Formula & Symmetry & System & measured & Functional & Remark & Result \\
\hline
Mg2SnSiAs4 & C2 & - & - & DFT-PBE & - & formation energy -0.31 eV per atom \\
monoclinic InSe & C2/m, monoclinic & at a pressure of 0.5 GPa & - & PBEsol+D3 & doubtful: this method may have relaxed the cell to another structure than the given one & volume 23.9 Å³ per atom \\
rhombohedral SbInNi$_{2}$O$_{6}$ & R3, rhombohedral & +3% (0001) biaxial strain & - & SCAN & - & calculated smallest direct gap 1.126 eV \\
t-ZrO$_{2}$ & - & - & static permittivity = 26 (tetragonal, ceramic, 298 K, at 100 kHz) & DFT-PBE & - & static dielectric constant 92.2 \\
tetragonal Al$_{2}$PN & P-4m2, tetragonal & - & - & DFT-PBE & doubtful: differences from other cells or methods may come from unequal k-meshes, smearings or other settings & elastic constant C44 86.96 GPa \\
HfSn3O8 & C222 & -2.25% biaxial strain in the (001) plane & - & DFT-PBEsol & - & electron effective mass 0.32 electron masses \\
monoclinic magnesium palladium telluride MgPdTe$_{4}$ & P2$_{1}$/c, monoclinic & +1% (010) biaxial strain & - & DFT-PBEsol & - & density of states within about 0.4 eV of the Fermi level 0.462 states/eV per atom; energy relative to the unstrained cell 1.203 meV/atom; mean in-plane stress, positive in tension 0.737 GPa \\
trigonal Nb$_{4}$TaCN$_{4}$ & P3m1, trigonal & - & - & PET-OMAD-S (machine-learned potential) & - & bulk modulus 293 GPa \\
monoclinic GePSe$_{3}$ & C2/m, monoclinic & in the SnPSe$_{3}$ lattice & - & WC & - & hole mass (harmonic mean over directions) 0.600 m_e \\
rhombohedral tin scandium telluride SnSc$_{2}$Te$_{4}$ & R-3m, rhombohedral & in the GeSc$_{2}$Te$_{4}$ lattice & - & rVV10 & - & elastic constant C33 72.51 GPa; elastic constant C44 22.95 GPa; Poisson's ratio (Hill average) 0.290 \\
monoclinic strontium manganese oxide Sr$_{2}$MnO$_{3}$ & C2/c, monoclinic & - & - & PBE+U & - & largest spin moment on one atom 4.400 μB \\
rutile HfO$_{2}$ & - & [100] axis strained uniaxially by +2.4% & unstrained HfO2 (monoclinic, P21/c): smallest direct gap = 5.61 eV (powder, 300 K, diffuse reflectance) & DFT-PBE & - & calculated smallest direct gap 4.030 eV \\